Computed values

When Mo<sub>4</sub>Al (space group I4/m) is calculated with HSE06, the lowest optical phonon at the zone centre (negative if imaginary) is 188.6 cm⁻¹.

When MgSrF<sub>4</sub> (space group I4<sub>1</sub>/a) is calculated with r2SCAN, the mean electron effective mass is 0.53 m_e.

When SnBa<sub>2</sub>I<sub>6</sub> (space group C2/m) (lattice fixed to that of Sr<sub>2</sub>SnI<sub>6</sub>) is calculated with HSE06, the calculated smallest direct gap is 3.153 eV.

When TiMo<sub>2</sub>Si<sub>3</sub> (space group Amm2) (uniaxially strained by +1.5% along [010], zero transverse strain) is calculated with MACE-MPA-0 (machine-learned potential), the energy relative to the unstrained cell is 4.281 meV/atom and the uniaxial stress, positive in tension is 6.358 GPa.

When AlIrMo<sub>3</sub>Nb<sub>3</sub> (space group R3) is calculated with PBEsol, the lowest optical phonon at the zone centre (negative if imaginary) is 107.7 cm⁻¹.

We ran r2SCAN on CaAs<sub>2</sub> (space group Cmcm) and found that its density is 4.675 g/cm³, its mean distance to the nearest neighbour is 2.802 Å, its lattice constant a is 4.214 Å, its lattice constant b is 16.79 Å, its lattice constant c is 3.814 Å and its shortest distance from Ca to another atom is 3.035 Å.

When Mg2Zn3O5 (space group Imm2) is calculated with HSE06 (remark: doubtful: it includes the strain energy of another functional's geometry), the formation energy is -2.0 eV/atom.

When InAgTe<sub>2</sub> (space group P3m1) is calculated with LDA (remark: doubtful), the mean Fermi velocity is 2.787 10⁵ m/s.

In the lab, unstrained LiAsF6 (R-3) shows a highest zone-centre phonon of 712 cm⁻¹ (powder, infrared absorption). When LiAsF6 (space group Fm-3m) (on the lattice of LiPF6) is calculated with PBEsol (remark: without LO-TO splitting), the highest zone-center phonon frequency is 715 cm-1.

When GaNiSrBa (space group R3m) (at 2 GPa) is calculated with HSE06, the density of states within about 0.2 eV of the Fermi level is 0.868 states/eV per atom and the mean Fermi velocity is 3.584 10⁵ m/s.

When PtCuO<sub>3</sub> (space group R-3) is calculated with HSE06, the density of states within about 0.2 eV of the Fermi level is 0.523 states/eV per atom.

When W3Rh (space group Pm-3m) is calculated with AM05, the density of states within about 0.2 eV of the Fermi level is 0.958 states/eV per atom, the mean Fermi velocity is 5.981 10⁵ m/s, the shear modulus (Hill average) is 97.59 GPa, the Young's modulus (Hill average) is 266.0 GPa, the elastic constant C11 is 388.9 GPa and the elastic constant C12 is 290.4 GPa.

When Mo<sub>3</sub>TaW<sub>2</sub> (space group P4mm) is calculated with PET-OMat-S (machine-learned potential), the formation energy is -0.1 eV/atom.

When ordered Si<sub>0.5</sub>Ge<sub>0.125</sub>Sn<sub>0.375</sub> (space group Amm2) is calculated with LDA (remark: without LO-TO splitting), the highest zone-center phonon frequency is 443 cm-1.

When Li2NaInCl6 (space group R3) is calculated with GW (G₀W₀@LDA), the calculated smallest direct gap is 6.185 eV.

Experiment gives BeS (sphalerite, F-43m) a formation enthalpy of -56.1 kcal/mol, or -1.22 eV/atom (powder). We ran r2SCAN on wurtzite BeS (space group P6<sub>3</sub>mc) and found that its formation energy is -1.2 eV/atom.